| compound | symmetry | case | theory | remark | result | experiment |
|---|---|---|---|---|---|---|
| NaAs4N3O6 | P6/mmm | - | HSE06+D3(BJ) | - | calculated direct gap E_g,dir 4.419 eV; harmonic mean of the directional hole effective masses 1.627 m_0; median of the optical transition energies 8.486 eV | - |
| MgCdSe2 | I-42d | - | PET-MAD-S 1.6 (machine-learned potential) | - | ΔE_f -1.12 eV/atom | - |
| AgK5O2Se | P4/mmm | uniaxial strain ∥ [001]: +1% | HISS | doubtful | average electron effective mass 0.65 m_0 | - |
| Cu3Ni2 | Immm | - | MVS | - | calculated band gap 0.00 eV | - |
| CdPbS2 | P3m1 | in the unit cell of PbCdSe2 | r²SCAN | doubtful: a control may not isolate what it is meant to, or may not be quite as described | average electron effective mass 0.36 m_0 | - |
| Ga2Cu3Pt2 | R3m | uniaxial strain ∥ [0001]: -1.5% | r²SCAN | - | average lateral strain 0.543 % | - |
| silicon dioxide | P1 | uniaxial [100] strain of +2%, laterally clamped | GLLB-SC | - | calculated direct gap E_g,dir 10.33 eV | unstrained SiO2 (P42/mnm): optical gap = 8.75 eV (single crystal, 290 K, optical absorption threshold) |
| HfNi2Ru4Zn | Amm2 | -2.25% biaxial strain in the (001) plane, other dimensions held | AM05 | - | mean density of states in a window of roughly ±0.2 eV centred on E_F 0.898 states/eV per atom | - |